{"formula": "CaMnRhSi2", "sg": "I-4m2", "xc": "PBEsol", "net magnetic moment μ [μ_B/atom]": 0.46}
{"formula": "VSCl", "sg": "C2/m", "xc": "PBEsol", "net magnetic moment μ [μ_B/atom]": 0.15}
{"formula": "CePdBi", "sg": "P63/mmc", "xc": "HISS", "net magnetic moment μ [μ_B/atom]": 0.34}
{"formula": "FeInMn2", "sg": "P4/mmm", "xc": "WC", "net magnetic moment μ [μ_B/atom]": 1.85}
{"formula": "cubic Fe3O4", "xc": "WC", "net magnetic moment μ [μ_B/atom]": 1.75, "experiment": "saturation moment per atom = 0.586 μB (approximate)"}
{"formula": "Fe3IrSc2", "sg": "R-3m", "xc": "LDA", "net magnetic moment μ [μ_B/atom]": 0.74}
{"formula": "CoHg2Ni", "sg": "P4/mmm", "xc": "r²SCAN", "net magnetic moment μ [μ_B/atom]": 0.43}
{"formula": "S2Se3TeV3", "sg": "Cm", "xc": "LDA", "net magnetic moment μ [μ_B/atom]": 0.24}
{"formula": "Heusler AlCo2Ti", "sg": "Fm-3m", "case": "+2% uniaxial strain along [110]", "xc": "LDA", "net magnetic moment μ [μ_B/atom]": 0.18, "experiment": "unstrained AlCo2Ti (L2_1 Heusler, Fm-3m): saturation moment per atom = 0.185 μB"}
{"formula": "Mn2O6Zr", "sg": "P-31m", "case": "at 2.5 GPa", "xc": "LDA", "remark": "not the ground state", "net magnetic moment μ [μ_B/atom]": 0.67}
{"formula": "Ru2Ni3", "sg": "C2/m", "xc": "PBEsol", "net magnetic moment μ [μ_B/atom]": 0.22}
{"formula": "Li3EuBi2S6", "sg": "C2/m", "xc": "BEEF-vdW", "net magnetic moment μ [μ_B/atom]": 0.51}
{"formula": "F6MnPt", "sg": "R-3", "xc": "r2SCAN+rVV10", "net magnetic moment μ [μ_B/atom]": 0.00}
{"formula": "CoGaNi2", "sg": "P4/mmm", "xc": "mBEEF", "net magnetic moment μ [μ_B/atom]": 0.54}
{"formula": "YMn2Si2", "sg": "I4/mmm", "case": "on the lattice of ScMn2Si2", "xc": "WC", "net magnetic moment μ [μ_B/atom]": 0.64}
{"formula": "Al2Mn3Zr", "sg": "P4/mmm", "xc": "r2SCAN+rVV10", "net magnetic moment μ [μ_B/atom]": 1.54}
{"formula": "CoNiRuW", "sg": "Pmmm", "case": "+3% biaxial strain in the (001) plane, other dimensions held", "xc": "PBEsol", "net magnetic moment μ [μ_B/atom]": 0.17}
{"formula": "IrMnNiV", "sg": "Pmmm", "case": "+1% uniaxial strain along [100]", "xc": "r2SCAN+rVV10", "remark": "doubtful", "net magnetic moment μ [μ_B/atom]": 0.59}
{"formula": "F6MnPb", "sg": "R-3m", "xc": "r²SCAN", "net magnetic moment μ [μ_B/atom]": 0.38}
{"formula": "Ba2RuSnO6", "sg": "P4/mmm", "xc": "LDA", "remark": "doubtful", "net magnetic moment μ [μ_B/atom]": 0.00}
{"formula": "AgCo2Ru", "sg": "P3m1", "case": "at 9 GPa", "xc": "PBEsol+SOC", "net magnetic moment μ [μ_B/atom]": 0.72}
{"formula": "F6MoSr", "sg": "I4/m", "case": "+2% uniaxial strain along [110], other dimensions held", "xc": "r²SCAN", "net magnetic moment μ [μ_B/atom]": 0.25}
{"formula": "hcp Co", "case": "+1.5% shear strain between [1-100] and [0001]", "xc": "rMS-RPBEl", "net magnetic moment μ [μ_B/atom]": 1.67, "experiment": "unstrained Co (P63/mmc): saturation moment per atom = 1.715 μB (single crystal, Magnetic balance from -183 degC up)"}
{"formula": "TiNb2Co6Ga3", "sg": "Immm", "xc": "r²SCAN", "net magnetic moment μ [μ_B/atom]": 0.42}